Computed values

## U3ZrSb5 (P63/mcm)
r2SCAN+rVV10 results
mean atomic volume: 26.0 Å³ per atom

## Sr2FeIrO6 (I4/mmm)
DFT-r2SCAN results
max. atomic moment: 3.71 Bohr magnetons
saturation magnetization: 0.00 T
abs(P(EF)): 0.0 %
magnetic energy difference ΔE = E_other − EFM (lowest-energy other order): -23 meV per magnetic atom

## CaMgCu2As2 (P-3m1)
DFT-r2SCAN results
total magnetic moment per atom: 0.00 Bohr magnetons per atom

## H2SiO2 (P41212)
DFT-r2SCAN results
mean atomic volume: 10.2 Å³ per atom

## KZnP (P63/mmc)
DFT-PBE results
total magnetic moment per atom: 0.00 Bohr magnetons per atom

## Cs2NaAl3F12 (R-3m)
DFT-PBE results
mean atomic volume: 15.3 Å³ per atom
measured: volume 14.44 Å³/atom (diffraction)

## W2NiC2 (I4/mmm)
DFT-r2SCAN results
mean atomic volume: 10.9 Å³ per atom

## Lu2MgTiO6 (P21/c)
r2SCANh results
calculated bandgap energy: 4.73 eV